HgIn2Se4 (I-4) | r²SCAN | calculated band gap 1.1 eV; vs lab value: band gap 1.45 eV
BaZrN2 (P4/nmm) | r²SCAN | pressure coefficient of the mean refractive index 5.13 10⁻³ per GPa | largest stress-optical coefficient 20.56 per TPa | maximum acousto-optic figure of merit M_2 for longitudinal waves 18.6 10⁻¹⁵ s³/kg